First-principles data

L11 PtCu (R-3m), -1% uniaxial strain along [11-20] / DFT (PBEsol) / volume per atom 13 Å3/atom
HfTi2Ta2N5 (R-3m) / PET-OMat-S (machine-learned potential) / volume per atom 11 Å3/atom
MnPt2Al (Cmmm) / PET-OMat-S (machine-learned potential) (remark: not the ground state) / volume per atom 15 Å3/atom
face-centered tetragonal indium metal, +1% strain applied along the [001] axis / PET-OMat-S (machine-learned potential) / volume per atom 27 Å3/atom; vs experiment: unstrained In (I4/mmm): volume = 26.14 Å³/atom (diffraction)
MoPd4Ag (Pmmm), (010) plane strained biaxially by +1.2% / PET-OMAD-S (machine-learned potential) / volume per atom 15 Å3/atom
Na2ZnSnTe4 (I-4) / PET-OMat-S (machine-learned potential) / volume per atom 37 Å3/atom
Ir4SiGe (Pmn21) / HSE06 hybrid DFT / volume per atom 14 Å3/atom
SiGe9 (I-4m2) / r2SCAN meta-GGA / volume per atom 23 Å3/atom
Ba2MgAgAl4 (C2/m), -0.8% strain applied along the [010] axis / HSE06 hybrid DFT / volume per atom 29 Å3/atom
SnH3Cl (Cmc21) / r2SCAN+D3(BJ) / volume per atom 18 Å3/atom
Ba2ZrGeO6 (P4/mmm), P4/mmm atomic arrangement with 33% mixed pairs / DFT (PBEsol) / volume per atom 13 Å3/atom
PdPtIn3 (P2/m) / r2SCAN meta-GGA / volume per atom 20 Å3/atom
CoNi3Al4 (Pmmm) / DFT (PBEsol) / volume per atom 12 Å3/atom
D024 TiPt3, (0001) plane strained biaxially by +1% / PET-OMAD-S (machine-learned potential) / volume per atom 15 Å3/atom; vs experiment: unstrained TiPt3 (P-3m1): volume = 14.61 Å³/atom (diffraction)
SiGeS4 (I-4) / HSE06 hybrid DFT / volume per atom 23 Å3/atom
dilithium cyanamide (Li2CN2) (I4/mmm), (001) plane strained biaxially by -1% / DFT (PBEsol) / volume per atom 11 Å3/atom; vs experiment: unstrained Li2CN2 (I4/mmm): volume = 11.78 Å³/atom (diffraction)
Cr3Si-type V3Pt, at 3 gigapascals / SevenNet-l3i5 (machine-learned potential) / volume per atom 14 Å3/atom; vs experiment: V3Pt (Pm-3n) at ambient pressure: volume = 13.95 Å³/atom (diffraction)
Cu2Au3Ge (Cmmm) / DFT-LDA / volume per atom 15 Å3/atom
W2CoRh (P1), P1 atomic arrangement with 50% mixed pairs / DFT (PBEsol) / volume per atom 14 Å3/atom
MgCd5S6 (C222) / r2SCAN meta-GGA / volume per atom 25 Å3/atom
SrCoGaO6 (P-31c) / PET-OMat-S (machine-learned potential) / volume per atom 13 Å3/atom
YAlB2O6 (R-3) / HSE06 hybrid DFT / volume per atom 10 Å3/atom
Mg2CdZn4O7 (R3m), -4.5% strain applied along the [0001] axis / DFT (PBEsol) / volume per atom 12 Å3/atom
CH3F2NOS (P-1), (100) plane strained biaxially by +1% / MACE-MPA-0+D3(BJ) (machine-learned potential) (remark: doubtful: it relaxed to a cell whose proportions differ from the given one's by over 8%) / volume per atom 13 Å3/atom
GeH3Cl (Cmc21) / vdW-DF / volume per atom 18 Å3/atom
Ti2Co3NiAl10 (Amm2) / EAM (force field) (remark: doubtful: it relaxed to a cell whose proportions differ from the given one's by over 8%) / volume per atom 15 Å3/atom
PuGa (I4/mmm), +0.75% strain applied along the [110] axis / DFT (PBEsol) / volume per atom 20 Å3/atom
RbKBrI (P4/mmm) / PET-OMat-S+D3(BJ) (machine-learned potential) / volume per atom 42 Å3/atom
chromium monosilicide (CrSi) (P21/c), -3% strain applied along the [100] axis / MACE-MPA-0 (machine-learned potential) / volume per atom 12 Å3/atom; vs experiment: unstrained CrSi (P213): volume = 12.33 Å³/atom (diffraction)
KLi3H4Se4 (P2) / DFT (PBEsol) / volume per atom 20 Å3/atom
Pb4SnSe3Te2 (I4mm), +2% biaxial strain in the (001) plane / HSE06 hybrid DFT / volume per atom 32 Å3/atom
Li2MoTe4 (I-42m) / r2SCAN+rVV10 / volume per atom 33 Å3/atom